{"formula": "GaInS2", "sg": "R-3m", "xc": "DFT-HSE06", "computed smallest valence-to-conduction band gap at the same k-point [eV]": 1.657}
{"formula": "Bi2O2Te (bismuth oxytelluride)", "sg": "I4/mmm, no. 139", "case": "uniaxially strained by +1% along [110]", "xc": "PET-OMAD-S (machine-learned potential)", "volume per atom [Å^3/atom]": 19.9}
{"formula": "PtCo3Pd", "sg": "Imm2, no. 44", "case": "in the FeCo3Pd lattice", "xc": "DFT-r2SCAN", "DOS near E_F (about ±0.2 eV) [states/eV per atom]": 0.816, "spin polarisation near the Fermi level [%]": -68.99, "largest atomic spin magnetic moment [μ_B]": 1.986}
{"formula": "Mg4Ag2Au4InHg", "sg": "P2/m", "xc": "AM05", "DOS near E_F (about ±0.4 eV) [states/eV per atom]": 0.256}
{"formula": "ordered MnIr2In0.5Al0.5", "sg": "P4/mmm, no. 123", "xc": "DFT-r2SCAN", "remark": "without LO-TO splitting", "highest optical phonon frequency at Γ [cm-1]": 332}
{"formula": "Ag (metallic silver)", "sg": "Im-3m, no. 229", "case": "at 5 GPa", "xc": "SCC-DFTB (tight binding)", "volume per atom [Å^3/atom]": 18.5, "measured": "Ag (Fm-3m) at ambient pressure: volume = 17.05 Å³/atom (293 K, diffraction)"}
{"formula": "BaCa2Al2Ga2", "sg": "R-3m", "xc": "DFT-r2SCAN", "formation enthalpy [eV/atom]": -0.38}
{"formula": "Li4MnPd5", "sg": "P4/mmm, no. 123", "xc": "MS-B86bl", "remark": "not the ground state; doubtful", "DOS near E_F (about ±0.2 eV) [states/eV per atom]": 0.314}
{"formula": "Zr2GeSb3", "sg": "P-4m2, no. 115", "xc": "N12-SX", "DOS near E_F (about ±0.2 eV) [states/eV per atom]": 0.228}
{"formula": "Fe3Co4Ge2", "sg": "P-3m1, no. 164", "xc": "SevenNet-l3i5 (machine-learned potential)", "C11 [GPa]": 264.7, "C12 [GPa]": 143.2, "C13 [GPa]": 88.19, "C33 [GPa]": 291.6, "C44 [GPa]": 28.11}
{"formula": "cesium sodium scandium chloride double perovskite", "case": "-1% isotropic strain within the (001) plane", "xc": "rSCAN", "remark": "doubtful", "directionally averaged hole effective mass (harmonic mean) [m₀]": 1.648}
{"formula": "MgPtGa", "sg": "P63/mmc, no. 194", "xc": "DFT-PBEsol", "formation enthalpy [eV/atom]": -0.69}